Calculated properties

HfTiZr2O8 (space group I-42m) / hybrid DFT (HSE06) / calculated band gap 5.02 eV
Co3NiSi8 (space group Pm-3m), -4.5% biaxial strain in the (110) plane / GFN1-xTB (tight binding) / energy relative to the unstrained cell 43.56 meV/atom / mean in-plane stress, positive in tension -12.42 GPa
ZnHgMgTe3 (space group Imm2, no. 44), uniaxial strain ∥ [010]: +1% / PET-OMAD-S (machine-learned potential) / energy relative to the unstrained cell 0.389 meV/atom / uniaxial stress, positive in tension 0.410 GPa
TlAuP2 (space group R3m) / DFT-PBEsol / energy of formation 0.28 eV/atom
ordered InAs0.5Sb0.5 (space group R3m, no. 160) / DFT-PBEsol / energy of formation -0.11 eV/atom
2H-WSe2 (space group P63/mmc), +3% biaxial strain in the (0001) plane, other dimensions held / DFT (LDA) / lowest optical phonon at the zone centre (negative if imaginary) 21.22 cm⁻¹
L12 Ga3Lu, uniaxial strain ∥ [111]: +4.5% / DFT (r2SCAN) / volume 18.5 Å³/atom; vs experiment: unstrained Ga3Lu (Pm-3m): volume 18.11 Å³/atom (diffraction)
gallium nitride (space group R-3m, no. 166) / DFT (r2SCAN) (remark: without LO-TO splitting) / top optical phonon 843 cm-1; vs experiment: GaN (F-43m): highest zone-centre phonon 552 cm⁻¹
Mn3ZnMgO8 (space group P63mc, no. 186) / PBE+U / volume 10.6 Å³/atom
HgTi2C2 (space group P4mm, no. 99) / DFT (LDA) / density of states within about 0.2 eV of the Fermi level 0.301 states/eV per atom
wurtzite SiGe (space group P63mc), -2.4% biaxial strain in the (0001) plane / DFT-PBEsol / strain normal to the (0001) plane 0.788 %
WMoSe4 (space group P-6m2), +2.25% biaxial strain in the (0001) plane / PET-OMAD-S+D3(BJ) (machine-learned potential) / energy relative to the unstrained cell 14.04 meV/atom / mean in-plane stress, positive in tension 5.140 GPa
La2PbSnO6 (space group R-3) / mBJ / calculated band gap 3.48 eV
ordered Na0.5Li0.5AsF6 (space group R-3m, no. 166) / DFT-PBE / energy of formation -2.36 eV/atom
NbBiTe4 (space group Imma, no. 74) / DFT (r2SCAN) / energy of formation -0.30 eV/atom
fluorite-type CoSi2 (space group Fm-3m), +1% uniaxial strain along [111] / GFN1-xTB (tight binding) (remark: without LO-TO splitting) / top optical phonon 335 cm-1
WNbO5 (space group Amm2, no. 38) / DFT-PBEsol / longest distance from Nb to its first shell of neighbours 1.995 Å
PtRuBe2 (space group P4/mmm, no. 123), +3.6% [100]/[001] shear strain / PET-OMAD-S (machine-learned potential) (remark: without LO-TO splitting) / top optical phonon 517 cm-1
Sr2ZrTiO6 (space group Fm-3m), +1% uniaxial strain along [111] / PET-OMat-S (machine-learned potential) / energy relative to the unstrained cell 0.868 meV/atom / uniaxial stress, positive in tension 2.066 GPa
Sn6Ni2Co (space group I4/mmm, no. 139) / r²SCAN+rVV10 / density of states within about 0.2 eV of the Fermi level 0.354 states/eV per atom
BAlN2 (space group P-6m2) / DFT-PBE / density 2.673 g/cm³ / mean distance to the nearest neighbour 1.673 Å / lattice constant a 2.898 Å / lattice constant c 5.622 Å / mean distance from the B site to its 3 nearest neighbours 1.673 Å
ordered Sn0.5Ge0.25Si0.25 (space group I212121, no. 24) / PET-OMat-S (machine-learned potential) / shear modulus (Hill average) 30.71 GPa / Young's modulus (Hill average) 76.00 GPa
Al2GaP2N (space group P3m1, no. 156) / MACE-MPA-0 (machine-learned potential) / energy of formation -0.59 eV/atom
Zn2PI (space group R3m), at 1 GPa / HSE06@PBE / calculated smallest direct gap 1.866 eV